Computed values

## NbW2MoS8 [Pmm2], (010) in-plane biaxial strain of -1%
GFN1-xTB (tight binding) results
cell volume per atom: 16.7 A^3/atom

## Na2S [Fm-3m]
PBEsol+D3(BJ) results
cell volume per atom: 22.0 A^3/atom
measured: volume 23.39 Å³/atom (diffraction)